## SiP (silicon monophosphide) in R3m, P = 2 GPa
r2SCAN+D3(BJ) results
atomic volume: 19.2 Å3/atom
observed: SiP (Cmc21) at ambient pressure: volume = 20.64 Å³/atom (293 K, diffraction)

## CoCu4Sn in F-43m
PBEsol results
remark: not the ground state
atomic volume: 12.9 Å3/atom

## B3N2P in P3m1
MACE-MPA-0 (machine-learned potential) results
atomic volume: 7.7 Å3/atom

## MgCdSeS in Pmm2
PBEsol results
atomic volume: 20.0 Å3/atom

## CuIn4AlTe8 in P-42m
LDA results
atomic volume: 32.3 Å3/atom

## Hf2ZrPbSe8 in P3m1
rVV10 results
atomic volume: 26.7 Å3/atom

## Mg4CdZnO6 in P-3m1
PBEsol results
atomic volume: 10.0 Å3/atom

## MnP-type palladium monosilicide in Pnma, (001) biaxial strain, ε = -1%
PET-OMAD-S (machine-learned potential) results
atomic volume: 14.4 Å3/atom
observed: unstrained PdSi (Pnma): volume = 14.65 Å³/atom (diffraction)

## Hf3TiRh4Bi4 in P-43m
HSE06 results
atomic volume: 21.0 Å3/atom

## Pd2AlGa in P4/mmm
HSE06 results
atomic volume: 14.4 Å3/atom

## Ti3Pt2Ga in P4/mmm
HSE06 results
atomic volume: 15.3 Å3/atom

## LiIn2SbTe2 in I-4m2, (110) biaxial strain, ε = +0.75%
TM results
atomic volume: 33.1 Å3/atom

## InAl4P5 in R3m, (0001) biaxial strain, ε = +0.5%
BLYP+D3(BJ) results
atomic volume: 21.7 Å3/atom

## Ti2Hg in I4/mmm
HISS results
atomic volume: 17.9 Å3/atom

## WRu3Al2 in P4/mmm, (100) biaxial strain, ε = -2%
HSE06 results
atomic volume: 13.4 Å3/atom

## Hf2BSe in R3m
r2SCAN results
atomic volume: 16.9 Å3/atom

## Ti2AuB2 in Cmmm
r2SCAN+SOC results
atomic volume: 11.7 Å3/atom

## CrB-type YSi in Cmcm
PBEsol results
atomic volume: 21.1 Å3/atom

## Cs3Ag3As2 in R-3m
r2SCAN results
atomic volume: 33.4 Å3/atom

## Zr2VFe3 in R-3m, at 8 GPa
MACE-MPA-0 (machine-learned potential) results
atomic volume: 14.4 Å3/atom

## Sr2Sc3InO8 in Cm, (100) biaxial strain, ε = +2.25%
vdW-DF3-opt1 results
atomic volume: 13.0 Å3/atom

## MgTi2Mo in P4/mmm
PBEsol results
atomic volume: 17.3 Å3/atom

## Ag2Cu3Al2 in C2/m, [001] axis strained uniaxially by -2%
HSE06 results
atomic volume: 14.2 Å3/atom

## CdAs2 (cadmium diarsenide) in I4122
LDA results
atomic volume: 23.6 Å3/atom